Calculated properties

- fluorite-type SiO2 [Fm-3m]: BKS (force field) ΔE relative to P41212 749.7 meV atom⁻¹
- karrooite (MgTi2O5) [Cmcm]: MACE-MPA-0 (machine-learned potential) V/N 11.7 Å³/atom [experiment: volume 11.37 Å³/atom (diffraction)]
- BaCaHf2O6 [P4/mmm]: PBEsol electron band mass 0.47 m_e
- alpha-cristobalite AlPO4: PBEsol density 2.203 g/cm^3, mean nearest-neighbour (NN) spacing 1.568 Å, a-axis length 7.188 Å, unit cell dimension b 7.199 Å, c-axis length 7.106 Å, minimum Al–neighbor distance d_min 1.742 Å [experiment: density 2.28 g/cm³ (orthorhombic (pseudotetragonal), calculated from X-ray cell), a = 5.01 Å (C30 type, on the paper's own axes)]
- Sb2RuFeO6 [R3]: RPBE (remark: doubtful: it includes the strain energy of another functional's geometry) enthalpy of formation -0.87 eV/atom
- BiO2 [P4_2/mnm]: r2SCAN a-axis length 5.111 Å, c-axis length 3.540 Å, density 8.657 g/cm^3, mean nearest-neighbour (NN) spacing 2.224 Å
- CoFe [R-3m]: PBEsol enthalpy of formation 0.07 eV/atom
- wurtzite AlAs: PBEsol V/N 22.9 Å³/atom [experiment: AlAs (F-43m): volume 22.67 Å³/atom (diffraction)]
- PbTi2SnO6 [P4/mmm], at 3 GPa: PW91 theoretical lowest direct bandgap 1.236 eV
- Co2Ni2Pd [R-3m]: PET-OMat-S (machine-learned potential) V/N 11.9 Å³/atom
- NaCl-type CuCl: PBE+D3(BJ) enthalpy of formation -0.26 eV/atom [experiment: CuCl (cubic, F-43m): formation enthalpy -135 kJ/mol]
- ordered Mg0.5Zn0.5Br2 [Cmmm]: RPBE electron band mass 0.31 m_e